First-principles data

crystal; symmetry; system; theory; result; measured
Ga2SeS; P-6m2; +1% uniaxial strain along [1-100]; PBE+D3(BJ); "lattice constant a 3.718 Å; lattice constant c 15.67 Å; density 4.461 g/cm³; mean distance to the nearest neighbour 2.418 Å; shortest distance from S to its first shell of neighbours 2.381 Å; longest distance from S to its first shell of neighbours 2.389 Å"; -
SnPtS2Se2; P3m1; -; PBE+D3(BJ); "lattice constant a 3.706 Å; lattice constant c 11.07 Å; density 6.761 g/cm³; mean distance to the nearest neighbour 2.552 Å"; -
FeVN2Cl2; P-6m2; -1% uniaxial strain along [1-100]; rev-vdW-DF2; "lattice constant a 3.152 Å; lattice constant c 10.55 Å; density 3.736 g/cm³; mean distance to the nearest neighbour 2.042 Å; shortest distance from Fe to its first shell of neighbours 2.409 Å; longest distance from Fe to its first shell of neighbours 2.415 Å"; -
14H-carborundum; -; -0.8% biaxial strain in the (0001) plane; GGA-PBEsol; "lattice constant a 3.060 Å; lattice constant c 35.37 Å; density 3.250 g/cm³; mean distance to the nearest neighbour 1.878 Å; shortest distance from Si to its first shell of neighbours 1.877 Å; longest distance from Si to its first shell of neighbours 1.895 Å"; "unstrained SiC (4-layer polytype, P63mc): density 3.2 g/cm³ (ceramic, sintered, mixed 4H/6H, powder with 1.69 wt% O); unstrained SiC (P3m1): a = 3.08, c = 35.277 Å (diffraction)"
Zr6CN5; P2/m; +1.2% uniaxial strain along [100]; r²SCAN; "lattice constant a 5.721 Å; lattice constant b 3.252 Å; lattice constant c 7.945 Å; density 7.071 g/cm³; mean distance to the nearest neighbour 2.294 Å; shortest distance from N to its first shell of neighbours 2.284 Å"; -
Sr2HfRuO6; I4/m; -; GGA-PBEsol; "lattice constant a 5.614 Å; lattice constant c 8.052 Å; density 7.208 g/cm³; mean distance to the nearest neighbour 2.108 Å"; -
LaLuAl2O6; R32; -1.2% biaxial strain in the (0001) plane; GGA-PBEsol; "lattice constant a 5.221 Å; lattice constant c 12.88 Å; density 7.597 g/cm³; mean distance to the nearest neighbour 1.958 Å; shortest distance from La to its first shell of neighbours 2.355 Å; longest distance from La to its first shell of neighbours 2.355 Å"; -
AlInGa2S6; R3; -; GGA-PBEsol; "lattice constant a 6.224 Å; lattice constant c 16.80 Å; density 4.186 g/cm³; mean distance to the nearest neighbour 2.412 Å; shortest distance from In to its first shell of neighbours 2.523 Å; longest distance from In to its first shell of neighbours 2.687 Å"; -
ZrNiSi2; Pmn21; +1.5% uniaxial strain along [001]; GGA-PBE; "lattice constant a 3.865 Å; lattice constant b 5.691 Å; lattice constant c 5.306 Å; density 5.865 g/cm³; mean distance to the nearest neighbour 2.463 Å; shortest distance from Ni to its first shell of neighbours 2.356 Å"; -
Mn2GaAl2Ge; P4mm; -; GGA-PBE; "lattice constant a 3.873 Å; lattice constant c 6.031 Å; density 5.621 g/cm³; mean distance to the nearest neighbour 2.565 Å; shortest distance from Ga to its first shell of neighbours 2.567 Å; longest distance from Ga to its first shell of neighbours 2.739 Å"; -
CdSnS2; P4mm; -; rev-vdW-DF2; "lattice constant a 5.030 Å; lattice constant c 3.856 Å; density 5.025 g/cm³; mean distance to the nearest neighbour 2.645 Å; shortest distance from Cd to its first shell of neighbours 2.586 Å; longest distance from Cd to its first shell of neighbours 2.586 Å"; -
CrNbN2; P4/mmm; spins alternating (110) planes; GGA-PBEsol; "lattice constant a 3.025 Å; lattice constant c 4.232 Å; density 7.415 g/cm³; mean distance to the nearest neighbour 2.116 Å"; -
Zr4TiN5; C2/m; -; GGA-PBE; "lattice constant a 10.64 Å; lattice constant b 3.204 Å; lattice constant c 7.856 Å; density 6.874 g/cm³; mean distance to the nearest neighbour 2.234 Å; β of the conventional cell 119.5 °"; -
SiO2 (silicon dioxide); Fd-3m; +2.4% uniaxial strain along [111]; GGA-PBEsol; "lattice constant a 7.464 Å; density 1.921 g/cm³; mean distance to the nearest neighbour 1.615 Å; shortest distance from Si to its first shell of neighbours 1.612 Å; longest distance from Si to its first shell of neighbours 1.627 Å; mean transverse strain -0.642 %"; unstrained SiO2 (β-cristobalite, Fd-3m): a = 7.12 Å (pseudocubic), density 2.194 g/cm³ (X-ray density)
CoRuSi2; P4mm; at 12 GPa; GGA-PBE; "lattice constant a 3.026 Å; lattice constant c 5.126 Å; density 7.649 g/cm³; mean distance to the nearest neighbour 2.304 Å; shortest distance from Ru to its first shell of neighbours 2.385 Å; longest distance from Ru to its first shell of neighbours 3.026 Å"; -
Cd3PBi; Cmme; at 1 GPa; GGA-PBEsol; "lattice constant a 7.597 Å; lattice constant b 10.58 Å; lattice constant c 6.295 Å; density 7.579 g/cm³; mean distance to the nearest neighbour 2.680 Å; shortest distance from Bi to its first shell of neighbours 2.998 Å"; -
NaMnTiO4; Pnma; -; PBE+U; "lattice constant a 9.168 Å; lattice constant b 3.042 Å; lattice constant c 11.39 Å"; -
NbWS2Te2; P3m1; -1% uniaxial strain along [1-100]; PBE+D3(BJ); "lattice constant a 3.369 Å; lattice constant c 12.91 Å; density 7.750 g/cm³; mean distance to the nearest neighbour 2.539 Å; shortest distance from Nb to its first shell of neighbours 2.432 Å; longest distance from Nb to its first shell of neighbours 2.443 Å"; -
SrMn2O4; C2/c; -; GGA-PBE; "lattice constant a 8.497 Å; lattice constant b 9.845 Å; lattice constant c 6.010 Å; density 4.883 g/cm³; mean distance to the nearest neighbour 1.983 Å; β of the conventional cell 135.0 °"; -
Cu2CdTiTe4; I-42m; +0.5% uniaxial strain along [110]; GGA-PBE; "lattice constant a 6.225 Å; lattice constant c 12.26 Å; density 5.575 g/cm³; mean distance to the nearest neighbour 2.650 Å; shortest distance from Cd to its first shell of neighbours 2.868 Å; longest distance from Cd to its first shell of neighbours 2.869 Å"; -
TmGdFe2Ni8; Pmm2; -; PBE+U; "lattice constant a 3.926 Å; lattice constant b 4.935 Å; lattice constant c 8.540 Å"; -
PtNi3Ge4; Pm; -; GGA-PBE; "lattice constant a 5.471 Å; lattice constant b 3.560 Å; lattice constant c 5.977 Å; density 9.437 g/cm³; mean distance to the nearest neighbour 2.395 Å; β of the conventional cell 90.13 °"; -
Ta2O5 (tantalum(V) oxide); Cmmm; -3% biaxial strain in the (001) plane; GGA-PBE; "lattice constant a 3.755 Å; lattice constant b 12.75 Å; lattice constant c 3.904 Å; density 7.849 g/cm³; mean distance to the nearest neighbour 1.911 Å; shortest distance from O to its first shell of neighbours 1.862 Å"; unstrained Ta2O5 (phase not stated): density 8.2 g/cm³ (given as specific gravity)
Mo4S3Te5; Cm; -; r2SCAN+rVV10; "lattice constant a 27.96 Å; lattice constant b 3.396 Å; lattice constant c 5.873 Å; density 6.809 g/cm³; mean distance to the nearest neighbour 2.591 Å; β of the conventional cell 102.1 °"; -
hcp metallic rhodium; -; +0.5% uniaxial strain along [0001]; GGA-PBE; "lattice constant a 2.720 Å; lattice constant c 4.407 Å; density 12.10 g/cm³; mean distance to the nearest neighbour 2.706 Å; shortest distance from Rh to its first shell of neighbours 2.706 Å; longest distance from Rh to its first shell of neighbours 2.720 Å"; unstrained Rh (Fm-3m): density 12.44 g/cm³ (298 K)
Zn2SSe; P-4m2; -; GGA-PBEsol; "lattice constant a 3.888 Å; lattice constant c 5.497 Å; density 4.831 g/cm³; mean distance to the nearest neighbour 2.360 Å; shortest distance from Zn to its first shell of neighbours 2.338 Å; longest distance from Zn to its first shell of neighbours 2.425 Å"; -
ScInO3; R32; +2% biaxial strain in the (0001) plane; r²SCAN; "lattice constant a 5.532 Å; lattice constant c 14.25 Å; density 5.482 g/cm³; mean distance to the nearest neighbour 2.124 Å; shortest distance from O to its first shell of neighbours 2.101 Å; longest distance from O to its first shell of neighbours 2.287 Å"; -
HfTiV2O8; P2; at 1.5 GPa; GGA-PBEsol; "lattice constant a 5.369 Å; lattice constant b 5.381 Å; lattice constant c 5.470 Å; density 5.493 g/cm³; mean distance to the nearest neighbour 1.913 Å; shortest distance from V to its first shell of neighbours 1.879 Å"; -
Si2GeO6; C222; +2% biaxial strain in the (010) plane; r²SCAN; "lattice constant a 5.222 Å; lattice constant b 8.801 Å; lattice constant c 5.771 Å; density 2.815 g/cm³; mean distance to the nearest neighbour 1.631 Å; shortest distance from Si to its first shell of neighbours 1.617 Å"; -
WN (tungsten mononitride); P63mc; -; GGA-PBEsol; "lattice constant a 2.889 Å; lattice constant c 6.414 Å; density 14.17 g/cm³; mean distance to the nearest neighbour 1.990 Å; shortest distance from W to its first shell of neighbours 1.990 Å; longest distance from W to its first shell of neighbours 2.065 Å"; WN (hexagonal, P-6m2): density 15940 kg/m³
HfTa3NbC5; Imm2; +1.5% biaxial strain in the (001) plane; GGA-PBE; "lattice constant a 3.235 Å; lattice constant b 4.578 Å; lattice constant c 15.81 Å; density 12.40 g/cm³; mean distance to the nearest neighbour 2.252 Å; shortest distance from Nb to its first shell of neighbours 2.257 Å"; -
monoclinic zirconium oxide; P21/c; -1.5% biaxial strain in the (010) plane; LDA; "lattice constant a 4.986 Å; lattice constant b 5.215 Å; lattice constant c 5.147 Å; density 6.200 g/cm³; mean distance to the nearest neighbour 2.047 Å; shortest distance from Zr to its first shell of neighbours 2.016 Å"; "ZrO2 (P21/c): a = 5.147, b = 5.204, c = 5.313 Å (X-ray powder diffraction, on the paper's own axes); unstrained ZrO2 (α, P21/c): density 5.68 g/cm³"